First-principles data

1. Pd3Ba4Si2P3 (space group R3, #146): r2SCAN meta-GGA cell volume per atom 24.2 A^3/atom
2. YbLa2 (space group P-3m1, #164): r2SCAN meta-GGA cell volume per atom 37.4 A^3/atom
3. Nb2Ta (space group I4/mmm, #139): r2SCAN meta-GGA cell volume per atom 18.0 A^3/atom
4. IrNaS2 (space group P63/mmc, #194): r²SCAN+rVV10 cell volume per atom 18.0 A^3/atom
5. PtNa2H2 (space group Fdd2, #43): r2SCAN meta-GGA cell volume per atom 16.5 A^3/atom
6. PtZr2N (space group Cmcm, #63): r2SCAN meta-GGA cell volume per atom 15.4 A^3/atom
7. AlCd2SbSe2 (space group Imm2, #44): HSE06 hybrid DFT cell volume per atom 28.9 A^3/atom
8. CaSi2B2O8 (space group Pnma): PBE0 cell volume per atom 10.5 A^3/atom [experiment: volume = 10.45 Å³/atom (298 K, diffraction)]
9. Be4NaP3 (space group P-3m1, #164): r²SCAN+rVV10 cell volume per atom 14.7 A^3/atom
10. LuN6 (space group P63/m, #176): r2SCAN meta-GGA cell volume per atom 15.4 A^3/atom
11. β-SnF2 (space group P212121, #19): rev-vdW-DF2 cell volume per atom 17.7 A^3/atom [experiment: volume = 18.11 Å³/atom (diffraction)]
12. Hg3RhTm4 (space group P4/mmm, #123): DFT (PBEsol) cell volume per atom 22.1 A^3/atom
13. SbB5As4O20 (space group I-4, #82): r²SCAN+rVV10 cell volume per atom 11.5 A^3/atom
14. TaNaO3 (space group R3m, #160): r2SCAN meta-GGA cell volume per atom 12.3 A^3/atom [experiment: TaNaO3 (Pnma): volume = 11.74 Å³/atom (diffraction)]
15. LaCuBi2 (space group P4/nmm): r2SCAN meta-GGA cell volume per atom 26.9 A^3/atom
16. Tl2WO6Te (space group R3m, #160): r²SCAN+rVV10 cell volume per atom 15.7 A^3/atom
17. La2PbSe4 (space group I-42d, #122): r²SCAN+rVV10 cell volume per atom 27.0 A^3/atom
18. Pb2K2Se3 (space group R3, #146): DFT (PBEsol) cell volume per atom 31.0 A^3/atom
19. Na2AgBi2 (space group Amm2): r2SCAN meta-GGA cell volume per atom 26.4 A^3/atom
20. RbCs2 (space group P63/mmc, #194): r2SCAN meta-GGA cell volume per atom 113.8 A^3/atom
21. ZrHfBCl2 (space group P3m1, #156): r²SCAN+rVV10 cell volume per atom 18.9 A^3/atom
22. YFeCo (space group Imma): r2SCAN meta-GGA cell volume per atom 16.1 A^3/atom
23. IrSrB (space group Cmce, #64): r2SCAN meta-GGA cell volume per atom 19.7 A^3/atom
24. hexagonal SmPO4: r2SCAN meta-GGA cell volume per atom 15.0 A^3/atom [experiment: SmPO4 (P21/c): volume = 11.76 Å³/atom (diffraction)]